Computed values

* Cu2WS4, sheet, +2% uniaxial strain in its plane, at right angles to a shortest lattice vector: PET-OMat-S (machine-learned potential) (remark: without LO-TO splitting) top zone-centre optical mode 442 1/cm
* Mn2OS [R-3m], NM calculation: LDA density of states N(E) averaged over approximately EF ± 0.4 eV 1.113 states/eV per atom, E − EFM (FM-initialized reference) 616.9 meV per Mn atom
* SiZrO4 [Cmmm]: SevenNet-l3i5 (machine-learned potential) E_f -2.78 eV per atom; vs lab value: SiZrO4 (zircon, I41/amd): formation enthalpy -486 kcal/mol (298 K)
* Li2PdIn [F-43m]: PET-MAD-S 1.6 (machine-learned potential) lowest ω_opt(Γ) (< 0 if imaginary) 136.8 1/cm
* SiGe [P6_3/mmc]: GGA-PBEsol volume per atom 17.8 Å³/atom
* HfPdGe [P4/nmm]: PET-MAD-S 1.6 (machine-learned potential) volume per atom 18.3 Å³/atom
* InBaH3 [Pm-3m]: vdW-DF-cx E_f -0.17 eV per atom
* PbSn2Se3 [P-3m1], -4.5% uniaxial strain along [0001], other dimensions held: GGA-PBEsol lowest ω_opt(Γ) (< 0 if imaginary) 61.13 1/cm
* Ni2PAs [C2/m]: GGA-PBEsol N(EF) 0.435 states/eV per atom
* Ni3Cu3Al2 [Pmm2]: PET-OMat-S (machine-learned potential) lowest ω_opt(Γ) (< 0 if imaginary) 123.0 1/cm
* TaNb2CN2 [P-6m2]: GGA-PBEsol density of states N(E) averaged over approximately EF ± 0.2 eV 0.407 states/eV per atom, G_VRH 202.7 GPa, modulus of elasticity (Hill average) 503.8 GPa, second-order elastic constant C11 581.0 GPa, second-order elastic constant C12 214.9 GPa, second-order elastic constant C13 135.1 GPa
* HfH2 [I4/mmm], fixed TiH2 cell: MACE-MPA-0 (machine-learned potential) (remark: doubtful: it relaxed to a cell whose proportions differ from the given one's by over 8%; without LO-TO splitting) top zone-centre optical mode 1562 1/cm
* VMnP [P4/nmm]: GGA-PBEsol magnetization M 0.34 Bohr magnetons per atom
* Ti3Sn [Pm-3m], under uniaxial strain of -0.75% in the [001] direction: SevenNet-l3i5 (machine-learned potential) strain-induced change in total energy 0.119 meV per atom, applied uniaxial stress (σ > 0 for tension) -0.274 GPa
* rock-salt RbBr, ε_biax = +2% in the (001) plane: GGA-PBEsol volume per atom 41.6 Å³/atom; vs lab value: unstrained RbBr (Fm-3m): volume 40.65 Å³/atom (diffraction)
* Li6LaYP4 [P2/m]: GGA-PBE (remark: doubtful) electron band mass 0.28 m0
* 2H-WS2: LDA G_VRH 55.76 GPa, modulus of elasticity (Hill average) 134.1 GPa, ν (Hill average) 0.203; vs lab value: WS2 (P63/mmc): Young's modulus 302.4 GPa (monolayer)
* Zn2STe [P-4m2], -2.25% equibiaxial strain in (110), other strain components zero: GGA-PBE hole conductivity effective mass (directional harmonic mean) 0.240 m0, strain-induced change in total energy 10.16 meV per atom, half-trace of the in-plane stress tensor (compression negative) -2.914 GPa
* In2AlP3 [P3m1]: GW (G₀W₀@PBE) computed band gap 1.78 eV
* BiInSe2Te [R3m]: LDA computed band gap 0.22 eV
* Al6P5As [C222]: LDA (remark: doubtful: it includes the strain energy of another functional's geometry) E_f -0.58 eV per atom
* MoCo3GeSi3 [R3], at 4 gigapascals: GGA-PBEsol lattice parameter along the a axis 6.353 Å, length of lattice vector c 8.091 Å, density 7.568 g cm⁻³, average nearest-neighbor distance 2.314 Å, minimum first-shell distance around Mo 2.418 Å, first-shell Mo bond distance (max.) 2.825 Å
* Zn7S4Se3 [R3m]: PBE+D3(BJ) (remark: doubtful: it includes the strain energy of another functional's geometry) E_f -0.77 eV per atom
* 6H-SiC: PBE+D3(BJ) volume per atom 10.3 Å³/atom; vs lab value: volume 10.36 Å³/atom (6-layer polytype, diffraction)
* SiCN2H5BrCl2 [Pmm2], at 1.5 GPa: LDA electron band mass 0.26 m0
* In2Au2O3S3 [C2], ε_biax = -2% in the (100) plane: GGA-PBEsol computed Eg (direct) 1.036 eV
* NbCrN2 [P3m1], fixed NbVN2 cell: GGA-PBEsol density of states N(E) averaged over approximately EF ± 0.2 eV 0.548 states/eV per atom, avg. Fermi velocity vF 2.740 10⁵ m/s, spin polarization around the Fermi energy 11.51 %, largest single-site spin moment (m_max) 1.499 μB
* ZrHfInC [P-6m2], on the lattice of ZrTiInC: r²SCAN average nearest-neighbor distance 2.445 Å, average nearest-neighbor distance at the 3-coordinate Hf site 2.221 Å
* K3Cu3As2 [R-3m], ε_biax = -1.5% in the (0001) plane: HSEsol computed Eg (direct) 2.050 eV
* SD-Li2PNO2, ε_biax = +1% in the (010) plane: r²SCAN (remark: without LO-TO splitting) top zone-centre optical mode 1099 1/cm
* Bi2InN3 [P-3m1]: GGA-PBEsol (remark: without LO-TO splitting) top zone-centre optical mode 426 1/cm
* tetragonal BaO2 [I4/mmm]: PBE+D3 electron band mass 0.56 m0